With PBEsol, we obtain for φ-AgIn2 (I4/mcm) a density of states within about 0.2 eV of the Fermi level of 0.417 states/eV per atom. Calculations on a Sb atom occupying a Se lattice site in a sheet of germanium(II) selenide (under -1% of biaxial strain in its plane, 1 in 16) with PBE+D3(BJ) yield a net spin moment of the cell of 1 μB and a largest spin moment on one atom of 0.596 μB. With PBEsol, we obtain for a neutral vacancy on the Ga sublattice in CuAu-ordered GaAlN2 (P-4m2) (32-atom cell) a net spin moment of the cell of 3.001 μB and a largest spin moment on one atom of 0.419 μB. With r²SCAN, we obtain for monoclinic Hg4SeTe3 (Cm) a density of 7.691 g/cm³, a mean distance to the nearest neighbour of 2.772 Å, a lattice constant a of 16.98 Å, a lattice constant b of 4.589 Å, a lattice constant c of 7.915 Å and a β of the conventional cell of 117.8 °. Calculations on a Cl atom occupying an O lattice site (next to 1 Mg and 3 Zn) in trigonal Mg2CdZnO4 (P3m1) (25% Cl) with PBE0 yield a calculated widest gap near the Fermi level of 1.213 eV and a calculated gap between filled and empty levels of 0.000 eV. Calculations on Fe3Sn (Fm-3m) with PBEsol yield a net moment of 1.55 μB/atom. In experiments on Fe3Sn (P63/mmc), the net moment is 1.7 μB/atom (at 2 K, by SQUID magnetometry, on a single crystal). Calculations on rhombohedral HfZr4N5 (R-3m) with PBEsol yield a lattice constant a of 3.212 Å and a lattice constant c of 39.34 Å. Calculations on hexagonal TaNb2CN2 (P-6m2) with PBEsol yield a density of states within about 0.4 eV of the Fermi level of 0.386 states/eV per atom. With optB88-vdW, we obtain for a sheet of rhombohedral diantimony trisulfide (R-3m) (1 layer) a hole mass (harmonic mean over directions) of 0.869 m_e. With PBEsol, we obtain for monoclinic GeSn3Si2N8 (Pm) (remark: doubtful) a hole mass (harmonic mean over directions) of 8.486 m_e. With PET-OMat-S (machine-learned potential), we obtain for a neutral vacancy on the Se sublattice in trigonal Cd2SSe (P3m1) (36-atom cell, from the pure elements) a defect formation energy of 2.46 eV. Calculations on a (110) film of GaCo (about 12 Å thick, with Al for the outermost Ga) with PBE yield a density of states within about 0.2 eV of the Fermi level of 0.602 states/eV per atom.